Simulation summary

AM05 gives LaNbO4 (lanthanum niobate) (space group #115) a theoretical minimum direct energy gap of 2.082 eV. Experimentally, LaNbO4 (C2/c) has an optical gap of 4.35 eV (from a fit that allows for excitons, at an unstated temperature, by diffuse reflectance, on a powder).
PBE gives AuHf2 (space group #139) (-1.5% biaxial strain in the (001) plane) a theoretical band gap of 0.00 eV.